crystal	space group	system	observed	method	remark	highest phonon wavenumber at q = 0 (without LO–TO splitting) [cm^-1]
antiperovskite Sr3SnO	Pm-3m	+1.2% biaxial strain in the (001) plane	-	MACE-MPA-0 (machine-learned potential)	without LO-TO splitting	231
Ba2Cu3S5	Cmmm	(001) in-plane biaxial strain of +3%	-	PET-MAD-S 1.6 (machine-learned potential)	without LO-TO splitting	340
KSnS3	P-1	-4.5% biaxial (001) strain at constant perpendicular cell length	-	DFT (PBEsol)	without LO-TO splitting	473
aluminium tetraoxycarbide	Cmc21	[001] axis strained uniaxially by +2.25%	-	DFT (r2SCAN)	without LO-TO splitting	912
ScAgCd2	Fm-3m	(111) in-plane biaxial strain of +1.6%	-	hybrid DFT (HSE06)	without LO-TO splitting	207
TiAl3-type Pd3In	-	+2% biaxial (110) strain at constant perpendicular cell length	-	hybrid DFT (HSE06)	without LO-TO splitting	180
Cs2TeBr3Cl3	Cm	-	-	MACE-MPA-0 (machine-learned potential)	without LO-TO splitting	242
Co2CuAl5	Pm	-	-	MACE-MPA-0 (machine-learned potential)	without LO-TO splitting	426
Cs2TlCl3	Immm	(001) in-plane biaxial strain of -0.75%	-	hybrid DFT (HSE06)	without LO-TO splitting	123
HfZr3O8	Pmm2	-	-	DFT (r2SCAN)	without LO-TO splitting	952
Zn3Al	C2/m	(010) in-plane biaxial strain of +2%	-	DFT (PBEsol)	without LO-TO splitting	264
Sc4CS3	I4/mmm	-	-	PET-OMAD-S (machine-learned potential)	without LO-TO splitting	524
TlAuI2	C2/m	-0.5% uniaxial strain along [001]	-	DFT (r2SCAN)	without LO-TO splitting	198
HgGa2Se4	P-42m	-	-	hybrid DFT (HSE06)	without LO-TO splitting	268
La6Ga2NO	Fm-3m	-	-	PET-OMAD-S (machine-learned potential)	without LO-TO splitting	348
HgO	P3221	+2.4% uniaxial strain along [0001], other dimensions held	-	r2SCAN+D3(BJ)	without LO-TO splitting	602
Mg2CdO3	P-3m1	(10-10) in-plane biaxial strain of +0.8%	-	DFT (r2SCAN)	without LO-TO splitting	596
211 MAX phase Ta2AlC	-	(11-20) in-plane biaxial strain of -2%	-	PET-MAD-S 1.6 (machine-learned potential)	without LO-TO splitting	643
TiMo2Si2C5	P3m1	-	-	DFT (PBEsol)	without LO-TO splitting	781
MgZn3S3Se	Amm2	(001) in-plane biaxial strain of -3%	-	DFT (r2SCAN)	without LO-TO splitting	370
TaIrNi	P63/mmc	-	-	HISS	without LO-TO splitting	250
BaPt2Zn2	I4/mmm	-	-	hybrid DFT (HSE06)	without LO-TO splitting	166
CsNaZnS2	C2/c	-	-	SevenNet-0 (machine-learned potential)	without LO-TO splitting	284
TaSiP	P4/nmm	-	-	SG4	without LO-TO splitting	480
Ga3Al4P6Sb	R3m	-	-	PET-MAD-S 1.6 (machine-learned potential)	without LO-TO splitting	464
scheelite-type HfSiO4	I41/a	+1.2% biaxial strain in the (110) plane	unstrained HfSiO4 (I41/amd): highest zone-centre phonon 1022 cm⁻¹ (powder, Raman spectroscopy)	DFT (PBEsol)	without LO-TO splitting	871
K2PdO2	Immm	-	-	DFT (PBEsol)	without LO-TO splitting	516
Os4Al3Si	P4/mmm	on the lattice of Fe4Al3Si	-	PET-OMat-S (machine-learned potential)	without LO-TO splitting	483
GaAl3N2P2	P3m1	-	-	HISS	without LO-TO splitting	767
PdNi2AgSn2	Cmmm	+2.4% biaxial strain in the (100) plane	-	optB88-vdW	without LO-TO splitting	219
GeSi6C	P3m1	constrained to the SnSi6C lattice	-	hybrid DFT (HSE06)	without LO-TO splitting	627
PbZn4Te5	Imm2	-	-	DFT (PBEsol)	without LO-TO splitting	187